Simulation summary

At the r²SCAN level, an In atom (bonded to 5 O; to 6 O without the defect; 2.28 Å from the defect) at an O vacancy (charge 0; the missing O was bonded to 4 In; nearest metals In at 1.9 Å, In at 2.1 Å, In at 2.3 Å, In at 3.0 Å and Ga at 3.2 Å) in a-In-Ga-O (cation ratio In:Ga = 3:1) (remark: not checked against measurements; a learned potential made the glass; it may ionize in a larger cell; with the core hole its sign may differ) shows an initial-state ΔBE(In 1s) vs. the In mean in the defect-free film of -0.51 eV and an initial-state In 1s core-level binding energy shift relative to the same atom in the defect-free structure of 0.28 eV.
According to HSE06, polar orthorhombic (Pca21) HfO2 with Si on 6.25% of the cation sites and uncompensated vacancies on 3.12% of the O sites (stress-free, one quasi-random Hf30Si2O62 cell) (remark: not checked against measurements) has a computed band-gap energy (counting any defect levels) of 2.4 eV.
At the RPBE//r2SCAN+rVV10 level, the etch step *MoO2F + *F → MoO2F2(g) (the Mo is an adatom, and takes F from the terrace) on Mo(110) with a terrace F coverage of 8.0 nm⁻² (1.12 nm² cell) (remark: not checked against measurements; the products lie above the transition state; the saddle covers only part of the step; the saddle may be that of another motion) shows an activation energy from an intermediate of 0.39 eV and an overall activation energy with desorption included, taken as the largest climb from any state to a later one of 1.45 eV.
At the rev-vdW-DF2//r2SCAN+rVV10 level, SiH3Cl adsorbed on bare Si(100), with buckled dimers (p(2×2)) (1.18 nm² cell) (remark: this method missed its lab check on desorption) shows a ΔE_ads for the molecularly adsorbed state (negative = stable) of -0.47 eV.
At the HSE06 level, near-interface Sn_In plus H in an a-HfO2/a-In2O3 stack (0.3 Å into the amorphous In2O3 from interface 1) (remark: one site in one model; one charge is only metastable; the glass itself may hold the carrier; this method missed its lab check) shows a thermodynamic transition level ε(+1/0) relative to the valence band maximum of amorphous In2O3 of 2.20 eV.
According to r²SCAN, Sn3GaZr5 in P63/mcm, no. 193 has a lattice constant a of 8.698 Å and a cell parameter along the c axis of 5.892 Å. In experiments on it, a = 8.66, c = 5.879 Å (powder, X-ray diffraction).
At the r²SCAN level, a Ga atom (bonded to 4 O; 3.13 Å from the defect) at an O vacancy holding one H (charge -1; as H on metal; the missing O was bonded to 2 In and 1 Zn; nearest metals Zn at 1.4 Å, Ga at 1.5 Å, In at 2.4 Å, Zn at 2.9 Å and Zn at 3.5 Å) in amorphous InGaZnO4 cooled from the melt at 3 K/ps (remark: not checked against measurements; a learned potential made the glass; metals trap two of the electrons, and in HSE06 such forms are almost never as stable as charge +1; without the cell's charged background, about 0.2 eV higher per unit of positive charge; with the core hole its sign may differ) shows an initial-state ΔBE(Ga 1s) vs. the Ga mean in the defect-free film of -0.52 eV and an initial-state Ga 1s core-level binding energy shift relative to the same atom in the defect-free structure of 0.04 eV.
At the transition-state theory on rev-vdW-DF2//r2SCAN+rVV10 (no better than guessing on published processes) level, the initial uptake of bis(ethylcyclopentadienyl)ruthenium after the inhibitor bis(dimethylamino)dimethylsilane (100 Pa; a full layer wherever it stays) on bare W(110) vs. methylated a-SiO2 as a SiOCH model (2.8 nm⁻² Si-CH3, 1.4 nm⁻² OH) (precursor at 10 Pa) (remark: this method missed its lab check on sticking probabilities; first steps on ideal surfaces, not a film's selectivity; one patch of a glass that a learned potential made; the slab may have a lower form; this approach missed its lab check on selectivity; uptake on SiOCH may be too high; uptake on W(110) may be too high) shows a lg of the substrate-to-substrate uptake rate ratio, W(110) divided by SiOCH, T = 150 °C of 14.9, a lg of the substrate-to-substrate uptake rate ratio, W(110) divided by SiOCH, T = 250 °C of 10.9 and a lg of the substrate-to-substrate uptake rate ratio, W(110) divided by SiOCH, T = 350 °C of 8.3.
According to LDA, perovskite SrTiO3 with 1 Bi and 1 Li both substituting for Sr per 8 formula units (lowest arrangement found, stress-free, space group Pmm2, pseudocubic axes a ≤ b ≤ c) (remark: not checked against measurements; the cell is polar, so this may be a frozen ferroelectric's response; its symmetry isn't settled; omits the quantum motion that keeps real SrTiO3 non-polar; includes local shifts around the defects) has an ionic dipole moment per unit volume from formal charges of 33.1 μC/cm².
At the scalar-relativistic PBE0 level, an isolated neutral Sb–Pt atom pair (lowest electronic state found, spin-unrestricted) (remark: unlike r2SCAN's) shows an excess of α over β electrons at an interatomic distance of 0.6 Å of 3 and an excess of α over β electrons at an interatomic distance of 1.2 Å of 1.
At the RPBE level, W substituting for Al at the Σ3 (111)[1-10] symmetric tilt grain boundary in IrAl with the CsCl structure (one solute atom per 0.62 nm²) (remark: not checked against measurements) shows a minimum segregation energy over all sites, relative to a substitutional site in bulk IrAl (negative if bound) of -2.54 eV.
At the HSE06-D3//r2SCAN+rVV10 level, EtOH adsorbed on α-cristobalite SiO2(101) with 4.9 Si-CH3 per nm² (coverage 0.61 per nm², intact) (remark: not checked against measurements) shows an adsorbate binding energy E_b (more negative = stronger binding) of -0.40 eV.
At the HISS level, an O vacancy with added S near the interface of amorphous HfO2 on amorphous InGaZn4O7 (0.2 Å into the amorphous HfO2 from interface 1) (remark: one site in one model; not checked against measurements) shows an E_bind of S (isolated-atom reference, positive = stable against loss of the atom), same charge 0 with and without the atom of 5.79 eV.
At the transition-state theory on r2SCAN+rVV10 level, one NH3 molecule in organosilicate glass (SiCOH) with 25% of its bridges as Si-CH2-Si (Si32C16O48H32 model) (at one cell's bottleneck, in a ring of 9 Si, 3 C and 6 O atoms, centred 2.07 Å from the nearest atom of the undisturbed glass, closest contact H to O 1.94 Å) (remark: not checked against measurements; the glass is a bond-switching model; may hold only below about 10^4 Pa; uncertain by an order of magnitude or more; a real film may be far more permeable) shows a log₁₀[P/(mol m⁻¹ s⁻¹ Pa⁻¹)] (that cell, dilute gas, 25 °C) of -20.9.
At the transition-state theory on rev-vdW-DF2//r2SCAN+rVV10 level, the reaction [C4H10O3P]H* + Ru(EtCp)2 → [C4H10O3P]Ru(EtCp)* + EtCpH (Ru(EtCp)2 = bis(ethylcyclopentadienyl)ruthenium) at a full inhibitor layer of butylphosphonic acid (bound by BuPO3H2 → PC4H10O3* + ½ H2; 5.7 per nm²) on bare Ru(0001) surface (1.57 nm² cell, gas at 10 Pa) (remark: not checked against measurements; from a constrained structure, not a true saddle; the reference layer relaxed to a lower form; with estimated vibrations) shows an Arrhenius activation energy of the reaction from the adsorbed state at 250 °C of 7.41 eV, a log10 of the forward rate constant from the adsorbed state (s⁻¹) at 250 °C of -58.6 and a log10 of the reactive sticking coefficient at 250 °C of -71.1.
At the HISS level, P at the N position in beta-trisilicon tetranitride (on the N site with 3 Si neighbours at a mean 1.73 Å, net spin 0 μB at charge +2 and 1 μB at charge +1) (remark: one charge is never the lowest (negative U)) shows a generalized coordinate change ΔQ, charge states +2/+1 of 3.87 amu^½ Å and a maximum displacement of any atom between the q = +2 and q = +1 geometries of 0.59 Å.
At the transition-state theory on r2SCAN+rVV10 level, methoxo(methyl)bis(methylcyclopentadienyl)hafnium adsorbed on a full inhibitor layer of aniline (bound by aniline + OH* → C6H6N* + H2O; 4.2 per nm²) on non-crystalline HfO2 with 6.7 surface OH groups per square nanometer (1.19 nm² cell, gas at 10 Pa) (remark: not checked against measurements; one patch of a glass that a learned potential made; with estimated vibrations) shows a log10 θ_eq of the intact molecule at 250 °C, neglecting reactions of -8.0.
According to r2SCAN+rVV10, (001)-oriented polar orthorhombic Hf0.5Zr0.5O2 (space group Pca2_1) between short-circuited (110)-oriented molybdenum electrodes (8 cation planes thick, ordered alloy, bcc Mo strained to fit the film, abrupt single-domain model, polarization counted from cubic fluorite, with W in place of all the outermost cations and 1 O added for each outermost cation at its top interface) (remark: not checked against measurements; such voltages were far off in lab checks, mostly with the wrong sign) has a top-minus-bottom electron barrier asymmetry at D = 0, expressed as a voltage of 0.31 V.
According to r2SCAN+rVV10 with PBEsol's Born charges and ε∞, anatase TiO2:Ba,H (1 Ba replacing Ti, 2 interstitial H, 8-formula-unit cell) (lowest arrangement found, stress-free, space group Cm, the ideal anatase cell's axes a ≤ b, single domain at 0 K and fixed strain) (remark: this method missed its lab check) has an ε_r along a between E = −1 and +1 MV/cm of 46.8, a ΔP_a at E = 1 MV/cm of 4.05 μC/cm² and an energy-storage density W at E = 1 MV/cm (E ∥ a) of 2.01 J/cm³.
At the CCSD(T)//ωB97M-V level, the gas-phase reaction S(OEt)2 → S(OH)(OEt) + C2H4 (remark: not checked against measurements) shows a one-step enthalpy of the transition state relative to the reactants at 298 K of 241.0 kJ/mol.
At the scalar-relativistic LDA level, an isolated pair of neutral C and In atoms (lowest electronic state found, relative to the separate atoms) (remark: not checked against measurements) shows a pair potential V(r) at r = 1 Å of 45.90 eV, a pair potential V(r) at r = 1.1 Å of 28.64 eV, a pair potential V(r) at r = 1.2 Å of 17.40 eV, a pair potential V(r) at r = 1.3 Å of 9.966 eV, a pair potential V(r) at r = 1.4 Å of 5.037 eV and a pair potential V(r) at r = 1.5 Å of 1.819 eV.
At the rev-vdW-DF2 level, substitutional O at the Ni site 0.5 Å below the Ni/Si-terminated NiSi(111) surface (axes b < a < c, O relaxes off the site) shows a vertical position of O above the clean surface's outermost atoms of 0.13 Å, a distance of O from the ideal lattice position of 1.34 Å, a shortest O–Si distance of 1.81 Å, an AIM atomic charge q_O of -1.65 e and a maximum atomic displacement d_max in the host of 0.73 Å.
According to binary-encounter-Bethe (BEB) theory on Hartree-Fock orbitals with an ωB97M-V threshold, gaseous Hf(MeCp) (name: (methylcyclopentadienyl)hafnium) (remark: not checked against measurements; its ionization threshold is unsure; Hartree-Fock's electronic state may differ from DFT's) has an electron-impact TICS at 8 eV of 1.42 Å², an electron-impact TICS at 10 eV of 3.04 Å², an electron-impact TICS at 12 eV of 4.81 Å², an electron-impact TICS at 15 eV of 6.93 Å², an electron-impact TICS at 20 eV of 10.6 Å² and an electron-impact TICS at 30 eV of 15.5 Å².
At the ωB97X-D3(BJ) level, gaseous BiF5⁺ (doublet, cation of: bismuth pentafluoride) shows a center-to-ligand d_min(Bi–F) of 1.916 Å, a center-to-ligand d_max(Bi–F) of 2.689 Å, a smallest F–Bi–F bond angle of 70 ° and a ∠(F–Bi–F)_max of 176 °.
At the transition-state theory on r2SCAN+rVV10 level, the reaction In(CH3)3(g) + NH2* → NH(In(CH3)2)* + CH4(g) (exchange with a surface group; the two bonds swap partners) at a surface Al atom on otherwise unpassivated AlN(10-10) surface (a neighbouring N bears H, 1.23 nm² cell) (remark: not checked against measurements; the reference surface relaxed to a lower form; the surface rearranged as it relaxed) shows a log10 r (r in s⁻¹ per free site), from the gas phase at 1 Torr and 1100 °C of 2.0, a log10 r (r in s⁻¹ per free site), from the gas phase at 1 Torr and 1350 °C of 1.7, a log10 r (r in s⁻¹ per free site), from the gas phase at 1 Torr and 1600 °C of 1.5, a log10 of the rate constant in s⁻¹ from the adsorbed state at 1100 °C of 7.1, a log10 of the rate constant in s⁻¹ from the adsorbed state at 1350 °C of 8.1 and a log10 of the rate constant in s⁻¹ from the adsorbed state at 1600 °C of 8.8.
At the r2SCAN+rVV10 level, the band of the Si-H stretch of SiH bonded to two Ge (one mode per cell) at the reacting site after the step Cl* + H* → HCl(g) (with both atoms from the first of two neighbouring top atoms that aren't dimerised (SiH-Cl and SiH-H); each site atom also has an outer H) on otherwise H-covered Ge(001)-2×1, with its top layer of Si (2.6 nm² cell) (remark: not checked against measurements; this method's intensities are noisy on Si and Ge, and weak ones by twofold or more; the product may have lower forms) shows an out-of-plane IR intensity per cell of 20 km/mol.
According to optB86b-vdW on r2SCAN geometries, Cu diffusing by the vacancy mechanism in columbium carbide (NbC) in Fm-3m, no. 225 (on Nb's site, paired with a vacancy of Nb) (remark: the same calculation in r2SCAN missed its lab check) has an extrinsic diffusion activation energy (fixed vacancy concentration) of 3.96 eV.
According to PBEsol, Ga at the Al position in scandium trialuminide (Al3Sc) in Pm-3m, no. 221 (remark: not checked against measurements) has a ΔE_f relative to the most stable Ga site (Al-rich limit set by E_f = 0 for a native defect) of 0.00 eV, a ΔE_f relative to the most stable Ga site (Sc-rich limit set by E_f = 0 for a native defect) of 0.00 eV and an E_f − E_f,min for Ga sites at mid-range chemical potentials of 0.00 eV.
At the ωB97M-V//ωB97X-D3(BJ) level, the formation of the AsI⁺/I⁻ ion pair in electron collisions with free AsI2 molecules (remark: not checked against measurements) shows a thermochemical reaction threshold ΔE(0 K) of 7.38 eV.
At the r2SCAN with HSE06 band edges + a hydrogenic model with r2SCAN's band mass level, interstitial Li in wurtzite GaN in P63mc (in the growth that favours it most, with chemical potentials relative to the elements of -0.54 eV for Li) (remark: a lower state may be missing; not checked against measurements) shows a formation energy at the VBM for charge state 0 of 2.37 eV.
At the rev-vdW-DF2 level, Br* on Si-terminated tetragonal MoSi2(112) shows an adsorption zero-point energy difference, adsorbed minus free state of 0.02 eV, a net Bader charge of the adsorbate of -0.64 e, an adsorption-induced work function shift Δφ for a surface area of 1.24 nm² per adsorbate of 0.28 eV and a harmonic ν_max of the adsorbate of 187 cm^-1.
According to ωB97M-V//ωB97X-D3(BJ), the gas-phase dissociation CHFClI⁺ → CHFI + Cl⁺ (remark: not checked against measurements) has a dissociation energy (T = 0 K) of 6.60 eV.